Calculated properties

formula, space group, functional, remark, result, experiment
fluorite UO₂, -, HSE06, -, theoretical min. direct gap 2.44 eV, band gap = 2.3 eV
half-Heusler LiZnP, -, rVV10, -, formation energy -0.6 eV atom⁻¹, -
CsCl-type TiFe, -, LAK, -, lattice constant a 3.094 Å, "a = 2.978 Å (B2 (CsCl type), composition approximately 50 at.% Fe)"
Cs2Hg6S7, P42nm, HSE06, -, theoretical Eg 1.4 eV, band gap = 1.63 eV (tetragonal)
Co1 Sc2, "I4/mcm, tetragonal", rev-vdW-DF2, -, Sc spin moment 0.00 μB; Co spin moment 0.00 μB, -
C15 SmRh₂, -, AM05, -, atomic volume 18 Å3/atom, volume = 17.61 Å³/atom (diffraction)
α-MnMoO4, C2/m, optB86b-vdW, -, lattice constant a 10.444 Å; unit-cell edge length b 9.441 Å; c-axis length 7.134 Å; β angle 107.10 deg, "a = 10.469, b = 9.516, c = 7.143 Å (single crystal, single-crystal X-ray diffraction, on the paper's own axes)"
orthorhombic GeSe, -, B3LYP, it relaxed far from the starting structure, theoretical Eg 2.4 eV, band gap = 1.2 eV (optical)
delta-AlO(OH), "Pmn2₁, orthorhombic", r2SCAN0, -, lattice constant a 2.812 Å; unit-cell edge length b 4.209 Å; c-axis length 4.684 Å, "a = 2.83 Å (single crystal, 295 K, single-crystal X-ray diffraction, on the paper's own axes)"
O11 Pb2 Se2 V2, "P1̄, triclinic", vdW-DF3-opt2, -, atomic volume 14 Å3/atom, "volume = 14.04 Å³/atom (293 K, diffraction)"
GdAgGe, P-62m, HSEsol, -, formation energy -0.7 eV atom⁻¹, -
Cd2SiO4, Fddd, revPBE, -, formation energy -1.7 eV atom⁻¹, -
Pb2NbO2(SeO3)2Cl, P21, HSE06, -, atomic volume 17 Å3/atom, "volume = 16.40 Å³/atom (293 K, diffraction)"
TbPO4, I41/amd, "rVV10, under hydrostatic pressure", -, incompressibility 142 GPa, -
rutile TiO₂, "P4₂/mnm, tetragonal", r2SCANh, -, atomic volume 10 Å3/atom, volume = 10.41 Å³/atom (diffraction)
B1 AgCl, -, optB88-vdW, -, longitudinal wave velocity vl 3.29 km/s; speed of sound (shear) 1.22 km/s; Debye temperature 145 K, "longitudinal speed of sound = 3.114 km/s (rock salt, 295 K, Hill average of single-crystal elastic constants, ultrasonic pulse), transverse speed of sound = 1.194 km/s (rock salt, 293 K, Hill average of single-crystal constants, ultrasonic pulse), Debye temperature = 180 K (calorimetric, fit at T near theta/2)"
Nd1 O4 P1, "P2₁/c, monoclinic", BLYP, "of the electrons alone, at long wavelengths", refractive index 1.85; birefringence 0.0833, "refractive index = 1.86 (monazite, at 589 nm, greatest principal value, natural mineral)"
rhombohedral perovskite PrAlO₃, -, B3LYP, -, lattice constant a 5.396 Å; c-axis length 13.082 Å, "a = 5.334, c = 12.97 Å (rhombohedral, hexagonal cell)"
rock-salt EuTe, -, HSEsol, -, formation energy -1.9 eV atom⁻¹, formation enthalpy = -389.9 kJ/mol
Ag1 I1, "F4̄3m, cubic", LDA, "of the electrons alone, at long wavelengths", refractive index 2.43; birefringence 0.000, "refractive index = 2.22 (sphalerite, at 589 nm); Ag1 I1 (iodyrite, P63mc): size of the birefringence = 0.01 (single crystal, at 589 nm)"
Ba1 Hg1 S2, "Pmc2₁, orthorhombic", vdW-DF-cx, -, atomic volume 27 Å3/atom, "volume = 27.86 Å³/atom (296 K, diffraction)"
wolframite-type MnWO₄, -, revTPSS, -, Mn spin moment 3.95 μB, "ordered moment = 4.6 μB (for Mn, at a low temperature, by neutron powder diffraction, on a polycrystal)"
rhombohedral B4C, R-3m, MS2, -, polycrystalline shear modulus G 192 GPa; effective isotropic Young modulus Y 454 GPa; polycrystalline Poisson's ratio ν 0.186; elastic stiffness constant C11 534 GPa; elastic stiffness constant C12 118 GPa; elastic stiffness constant C13 77.1 GPa, "shear modulus = 200 GPa, Young's modulus = 440 GPa (ceramic, density 2.51 g/cm3), Poisson's ratio = 0.207 (B4C type)"
spinel CoCr2O4, Fd-3m, MS2, -, lattice constant a 8.318 Å, a = 8.336 Å (powder XRD)